Computed values

Task: estimate the r²SCAN result for scandium rhodium silicide (Sc₅Rh₄Si₁₀) (P4/mbm, no. 127).
Answer: highest mode slope 7.0 cm-1/GPa, highest mode Gruneisen parameter 1.97, least Gruneisen parameter of modes from 50 cm-1 -1.1 and bulk modulus 139 GPa

Q: What does r²SCAN give for Ni₃Sn₄ intermetallic (C2/m, no. 12)?
A: The highest mode slope is 4.2 cm-1/GPa, the highest mode Gruneisen parameter is 1.95, the least Gruneisen parameter of modes from 50 cm-1 is 1.4 and the bulk modulus is 111 GPa.

Q: What does r²SCAN give for hafnium gallium carbide (Hf₃GaC) (Cmcm, no. 63)?
A: The highest mode slope is 4.7 cm-1/GPa, the highest mode Gruneisen parameter is 1.22, the least Gruneisen parameter of modes from 50 cm-1 is 0.9 and the bulk modulus is 155 GPa.

Task: estimate the r²SCAN result for ScNi2Al (Fm-3m).
Answer: highest mode slope 3.4 cm-1/GPa, highest mode Gruneisen parameter 1.55, least Gruneisen parameter of modes from 50 cm-1 1.55 and bulk modulus 144 GPa

Q: What does r2SCAN+rVV10 give for stannite Ag₂CdGeSe₄ (I4̄2m, no. 121)?
A: The highest mode slope is 5.9 cm-1/GPa, the highest mode Gruneisen parameter is 1.23, the least Gruneisen parameter of modes from 50 cm-1 is -0.6 and the bulk modulus is 56 GPa.

Q: What does r²SCAN give for indium aluminum oxide (InAl₁₁O₁₇) (P6₃/mmc, no. 194)?
A: The highest mode slope is 13.9 cm-1/GPa, the highest mode Gruneisen parameter is 2.24, the least Gruneisen parameter of modes from 50 cm-1 is -2.1 and the bulk modulus is 169 GPa.

Q: What does r²SCAN give for Sr3GaN3 (P63/m)?
A: The highest mode slope is 7.2 cm-1/GPa, the highest mode Gruneisen parameter is 0.82, the least Gruneisen parameter of modes from 50 cm-1 is 0.0 and the bulk modulus is 67 GPa.

Q: What does r2SCAN+U give for Rb2V3O8 (P4bm)?
A: The highest mode slope is -1.7 cm-1/GPa, the highest mode Gruneisen parameter is -0.05, the least Gruneisen parameter of modes from 50 cm-1 is -0.2 and the bulk modulus is 31 GPa.

Q: What does r²SCAN give for β-Ti₃Au?
A: The highest mode slope is 1.9 cm-1/GPa, the highest mode Gruneisen parameter is 0.92, the least Gruneisen parameter of modes from 50 cm-1 is 0.92 and the bulk modulus is 146 GPa.

Task: estimate the r²SCAN result for ordered Ge₀.₁₂₅Si₀.₈₇₅ (P4̄3m, no. 215).
Answer: highest mode slope 5.6 cm-1/GPa, highest mode Gruneisen parameter 1.04, least Gruneisen parameter of modes from 50 cm-1 -1.5 and bulk modulus 94 GPa

Task: estimate the r²SCAN result for Ca₂Pd₂In intermetallic (C2/c, no. 15).
Answer: highest mode slope 5.7 cm-1/GPa, highest mode Gruneisen parameter 1.81, least Gruneisen parameter of modes from 50 cm-1 0.7 and bulk modulus 63 GPa

Task: estimate the r²SCAN result for zinc-blende MgS.
Answer: highest mode slope 8.8 cm-1/GPa, highest mode Gruneisen parameter 1.57, least Gruneisen parameter of modes from 50 cm-1 1.57 and bulk modulus 60 GPa
When MgS (Fm-3m) is measured, the bulk modulus is 78.9 GPa (powder, high-pressure equation of state).